GeSiO<sub>4</sub> (space group P6<sub>3</sub>mc); GGA-PBE (remark: doubtful: it includes the strain energy of another functional's geometry); ΔH<sub>f</sub> -2.03 eV atom⁻¹
LaSi<sub>2</sub>TaO<sub>8</sub> (space group I-4m2); GGA-PBE; ΔH<sub>f</sub> -2.77 eV atom⁻¹
Ni<sub>2</sub>MnIn (space group Pm-3m); GGA-PBEsol (remark: doubtful: it includes the strain energy of another functional's geometry); ΔH<sub>f</sub> -0.02 eV atom⁻¹ [experiment: Ni2MnIn (Fm-3m): formation enthalpy = -98 kJ/mol (give or take 0.021, by direct reaction calorimetry)]
Zr4AlPb (space group P-6m2); rSCAN (remark: doubtful: it includes the strain energy of another functional's geometry); ΔH<sub>f</sub> -0.35 eV atom⁻¹
Zn<sub>2</sub>SnGeO<sub>6</sub> (space group R3); SevenNet-0 (machine-learned potential); ΔH<sub>f</sub> -1.56 eV atom⁻¹
CoRu<sub>3</sub>Ge<sub>2</sub>Si<sub>2</sub> (space group Pm); WC (remark: doubtful: it includes the strain energy of another functional's geometry); ΔH<sub>f</sub> -0.40 eV atom⁻¹
PdPtTe<sub>2</sub> (space group P-3m1); r²SCAN (remark: doubtful: it includes the strain energy of another functional's geometry); ΔH<sub>f</sub> -0.29 eV atom⁻¹
HfZr<sub>2</sub>VO<sub>8</sub> (space group Amm2); r2SCAN+rVV10 (remark: doubtful: it includes the strain energy of another functional's geometry); ΔH<sub>f</sub> -3.48 eV atom⁻¹